According to DFT (r2SCAN), Tb6Ni2Ga (space group Immm) has a ΔE_f of -0.38 eV atom⁻¹.

According to r²SCANh, CuInSnSe₄ (space group I4̄) has a ΔE_f of -0.53 eV atom⁻¹.

According to DFT (r2SCAN), SrGa2S4 (space group Cccm) has a ΔE_f of -1.36 eV atom⁻¹.

According to DFT (r2SCAN), ScPt₇Ge₂ (space group I4/mmm) has a ΔE_f of -0.73 eV atom⁻¹.

According to DFT (r2SCAN), LaPt₅Ge₂ (space group Immm) has a ΔE_f of -0.78 eV atom⁻¹.

At the DFT (r2SCAN) level, Mg7In2 (space group P-31m) shows a ΔE_f of -0.05 eV atom⁻¹.

According to DFT (r2SCAN), HfTiInC (space group P3̄m1) has a ΔE_f of -0.78 eV atom⁻¹.

At the hybrid DFT (HSE06) level, CdAlBiTe (space group R3m) shows a ΔE_f of -0.31 eV atom⁻¹.

At the DFT (r2SCAN) level, wolframite-type ScNbO4 (space group P2/c) shows a ΔE_f of -3.37 eV atom⁻¹.

According to DFT (r2SCAN), KV₃O₇ (space group C2/m) has a ΔE_f of -2.60 eV atom⁻¹.

According to DFT (r2SCAN), In₂(BO₂)(BO₃) (space group P1) (no spin) has a ΔE_f of -1.92 eV atom⁻¹.

According to r²SCANh, ordered Mg₀.₅Hg₀.₃₇₅Cd₀.₁₂₅SiP₂ (space group I4̄) has a ΔE_f of -0.36 eV atom⁻¹.

According to r²SCAN+U, RbNa₂CrO₄ (space group I4̄2m) has a ΔE_f of -1.98 eV atom⁻¹.

At the DFT (r2SCAN) level, TaNbB (space group Cmcm) shows a ΔE_f of -0.58 eV atom⁻¹.

According to DFT (r2SCAN), Ti₃InO (space group Cmcm) has a ΔE_f of -1.27 eV atom⁻¹.

According to DFT (r2SCAN), Tb3Ni2B2N3 (space group I4/mmm) has a ΔE_f of -1.37 eV atom⁻¹.

At the HSEsol level, In₂₈Ga₃AsO₄₈ (space group P1̄) shows a ΔE_f of -1.70 eV atom⁻¹.

At the DFT (r2SCAN) level, Nb24As24Te24F (space group Fmmm) (no spin) shows a ΔE_f of -0.51 eV atom⁻¹.

At the r²SCAN0 level, NiHf₇O₁₆ (space group P1) (no spin) shows a ΔE_f of -3.42 eV atom⁻¹.

At the DFT (r2SCAN) level, Zn₆Ti₃₆BN₂₄ (space group Cm) (no spin) shows a ΔE_f of -1.48 eV atom⁻¹.

At the DFT (PBEsol) level, ScHf3N4 (space group Pm-3m) shows a ΔE_f of -1.98 eV atom⁻¹.

According to r²SCAN+rVV10, Ba₂TmCl₇ (space group P2₁/c) has a ΔE_f of -2.91 eV atom⁻¹.

According to DFT (r2SCAN), La₂BiTe (space group I4₁/amd) has a ΔE_f of -1.60 eV atom⁻¹.

According to DFT (r2SCAN), Th₃ScN (space group Pm3̄m) has a ΔE_f of -0.67 eV atom⁻¹.

According to r²SCAN+rVV10, Sc4TaN5 (space group Immm) has a ΔE_f of -2.11 eV atom⁻¹.

At the DFT (r2SCAN) level, Dy₂O₂(CO₃) (space group Cmcm) shows a ΔE_f of -3.09 eV atom⁻¹.

At the DFT (r2SCAN) level, SmTiPt₆ (space group P4/mmm) shows a ΔE_f of -0.96 eV atom⁻¹.

According to r²SCAN+rVV10, 2H-tantalum disulfide (space group P6₃/mmc) has a ΔE_f of -1.21 eV atom⁻¹. When it is measured, the formation enthalpy is -354 kJ/mol (powder, Kubaschewski's thermochemical tables).

At the DFT (r2SCAN) level, Rh5Si3 (space group Pbam) shows a ΔE_f of -0.78 eV atom⁻¹.

At the DFT (PBEsol) level, ThFe₂SiC (space group Cmcm) shows a ΔE_f of -0.56 eV atom⁻¹.

At the DFT (r2SCAN) level, Ge(TeO₃)₂ (space group P2₁/c) shows a ΔE_f of -1.32 eV atom⁻¹.

At the r²SCAN+rVV10 level, ReGa₃ (space group P4₂/mnm) shows a ΔE_f of -0.08 eV atom⁻¹.